Computed values

Task: estimate the DFT-r2SCAN result for AlIrMgLi in No. 216.
Answer: modulus of elasticity in shear 56 GPa and Young's modulus E 145 GPa

Q: What does r2SCAN+U give for VP2O7 in Fdd2?
A: The B0 is 50 GPa.

Q: What does r2SCAN+rVV10 give for Mg4CdTe5 in I-4?
A: The formation energy is -0.93 eV atom⁻¹.

Q: What does DFT-r2SCAN give for Bi2GeO5 in No. 36?
A: The STH binding energy is 0.383 eV and the separation between the STH level and the top of the valence band is 1.18 eV.

Task: estimate the r2SCAN+U result for Ba16Sc7ZrMo8O48 in I4/mmm (remark: the magnetic order is undecided).
Answer: maximum local moment m_max 1.07 Bohr magnetons, μ_0M_s 0.03 T and FM stabilisation energy against the most favourable competing order -10 meV per magnetic atom

Q: What does derived from HSE06, and from the study of self-trapping (r2SCAN, with the carrier's self-interaction removed), with any spin-orbit correction give for KDyO2 in R-3m (remark: 4f levels left out)?
A: The calculated band gap (including any spin-orbit correction) minus the self-trapped hole level depth is 4.10 eV.

In the lab, TaTe4 (P4cc) shows a volume of 28.89 Å³/atom (diffraction).
Q: What does DFT-r2SCAN give for tantalum tetratelluride in No. 124?
A: The volume per atom is 30.3 Å^3/atom.

Q: What does r2SCAN+rVV10 give for the (1-10) surface of PdIn7Se20 in P1?
A: The E_surf is 0.15 J/m2.

Q: What does HSE06+D3 give for tungsten sulfoselenide in No. 164?
A: The volume per atom is 17.8 Å^3/atom.

Q: What does G₀W₀@r2SCAN, before the exciton give for SnHf3O8 in No. 1?
A: The calculated G₀W₀ quasiparticle gap (excitonic effects neglected) is 5.80 eV.

Task: estimate the DFT-HSE06 result for YSeO3F in No. 14.
Answer: calculated energy band gap 5.91 eV

Q: What does DFT-PBEsol give for the (10-10) surface of Sc2InN in P63/mmc?
A: The E_surf is 1.30 J/m2.